formula  space group  theory  remark  result  experiment
monoclinic CaSeO3  P2_1  HSE  -  computed least direct gap 5.67 eV  -
cubic Hg3Te2Cl2  I2_13  HSE  -  computed least direct gap 2.87 eV; computed band gap with spin-orbit coupling 2.72 eV  smallest direct gap 2.82 eV (295 K, absorption edge), band gap 2.63 eV (295 K, absorption edge)
tetragonal SrB2C2  I4/mcm  HSE  -  computed least direct gap 1.41 eV  -
SmCrTeO6  P-31c  PBE0  4f levels left out  computed least direct gap 5.50 eV  -
rhombohedral MgTi2(PO4)3  R-3c  HSE  -  computed least direct gap 0.48 eV; density 3.08 g/cm³; energy above competing phases 8 meV/atom  -
Sr3Ga2O6  P21/c  r2SCAN0  -  computed least direct gap 5.42 eV; density 4.68 g/cm³; energy above competing phases 82 meV/atom  -
sigma-Ni2P2O7  P2_1/c  r2SCAN+U+rVV10  -  computed least direct gap 4.29 eV  -
paraelectric BaAl2O4  -  HSE  -  computed least direct gap 5.77 eV  BaAl2O4 (P63): optical gap 6.5 eV (roughly, at 10 K, by ultraviolet excitation spectroscopy, on a powder)
orthorhombic Cd3Se2S  Cmc2_1  HSE  -  computed least direct gap 1.78 eV; computed band gap with spin-orbit coupling 1.68 eV  -
kesterite Ag2ZnSiSe4  -  HSE  -  computed least direct gap 1.98 eV; computed band gap with spin-orbit coupling 1.92 eV  -
tetragonal RbInTe2  I4/mcm  HSE  -  computed least direct gap 2.17 eV; computed band gap with spin-orbit coupling 1.58 eV  -
hexagonal Ga4TeSe3  P6_3mc  HSE  -  computed least direct gap 1.44 eV; computed band gap with spin-orbit coupling 1.17 eV  -
double perovskite Ba2MnMoO6  Fm-3m  HSE  -  computed least direct gap 2.27 eV  -
monoclinic NdMg2FeO6  Pc  HSE  4f levels left out  computed least direct gap 2.60 eV  -
SbSeI  Pnma  HSE  -  computed least direct gap 2.05 eV  -
triclinic LiCo(PO4)(OH)  P-1  HSE  -  computed least direct gap 4.13 eV  -
trigonal AgAlS2  P3m1  HSE  -  computed least direct gap 2.94 eV; computed band gap with spin-orbit coupling 2.84 eV  AgAlS2 (I-42d): band gap 3.13 eV (single crystal, room-temperature gap), band gap 3.19 eV (the energy of the direct band-edge exciton, at 300 K, by thermoreflectance spectroscopy, on a single crystal)
orthorhombic Cs3AuPb4  Pmmn  HSEsol  -  computed least direct gap 1.10 eV; computed band gap with spin-orbit coupling 0.85 eV; density 6.76 g/cm³; energy above competing phases -31 meV/atom  -
monoclinic KBiO2  C2/c  HSE  -  computed least direct gap 2.72 eV; computed band gap with spin-orbit coupling 2.69 eV  -
tetragonal LiScO2  I4_1/amd  HSE  -  computed least direct gap 5.78 eV  -
orthorhombic KCuO2  Cmcm  HSE  -  computed least direct gap 3.35 eV  -
GaSbO4·H2O  P-1  HSE  -  computed least direct gap 3.53 eV  -
tetragonal BaTiN2  P4/nmm  HSE  -  computed least direct gap 1.99 eV  -
rhombohedral CdAlSbS  R3m  HSE  -  computed least direct gap 1.05 eV  -